Simulation summary

Calculations on the (010) surface of Ga4Al2Sb3As3 [Cm] (6.3 Å film) with PBE yield a conduction band minimum below the vacuum level of 4.6 eV. With PBE+D3, we obtain for the (111) surface of Cu2O [Pn-3m] (9.8 Å film) a conduction band minimum below the vacuum level of 4.2 eV. Experimentally, Cu2O (cuprite, Pn-3m) has an electron affinity of 3.1 eV (300 K, approximate value). With BLYP, we obtain for the rocksalt SnSe (001) surface [#225] (6.0 Å thick) a conduction band minimum below the vacuum level of 3.0 eV. When SnSe (orthorhombic (GeS-type, Pnma)) is measured, the electron affinity is 4.03 eV ((100) face, photoemission plus optical absorption). With HSE06@PBE, we obtain for the 4H-SiC (10-10) surface (H-passivated thin film, t = 8.1 Å) a conduction band minimum below the vacuum level of 1.9 eV. With PBEsol, we obtain for the GeSi3 (11-20) surface [#156] (H-passivated thin film, t = 3.9 Å) a conduction band minimum below the vacuum level of 2.7 eV. With r2SCAN, we obtain for the (100) surface of HInO2 [Pmn21] (9.9 Å film) a conduction band minimum below the vacuum level of 4.6 eV. With r2SCAN, we obtain for the (010) surface of Nb2O5 [Pmmn] (13.0 Å film) a conduction band minimum below the vacuum level of 4.4 eV. As measured, Nb2O5 (phase not stated) has an electron affinity of 4.33 eV. With r²SCAN+D3(BJ), we obtain for a two-dimensional structure of BiSb3Se4Te2 [#6] (1L nanosheet) a conduction band minimum below the vacuum level of 4.6 eV. With PBE, we obtain for a film with its surfaces parallel to the (110) planes of Y2Si2O7 (around 11 Å in thickness) a conduction band minimum below the vacuum level of 2.1 eV. Calculations on a sheet of CdMnCl4 [P2/m] (1 layer) with HSE06 yield a conduction band minimum below the vacuum level of 3.3 eV. With HSEsol, we obtain for a sheet of BiSbTe3 [P21/m] (2 layers) a conduction band minimum below the vacuum level of 4.4 eV. With PBEsol, we obtain for the Pb2SeTe (11-20) surface [#166] (4.4 Å thick) a conduction band minimum below the vacuum level of 3.5 eV. Calculations on a two-dimensional structure of SnGeSe4 [#10] (1L nanosheet) with LDA yield a conduction band minimum below the vacuum level of 5.8 eV. With PBEsol+U, we obtain for the ScCu2InO4 (010) surface [#12] (4.9 Å thick) a conduction band minimum below the vacuum level of 3.6 eV. With PBE, we obtain for the (11-20) surface of TlBiS2 [R-3m] (4.2 Å film) a conduction band minimum below the vacuum level of 3.0 eV. With RPBE+D3, we obtain for a (110) film of InP (about 8 Å thick) a conduction band minimum below the vacuum level of 3.8 eV.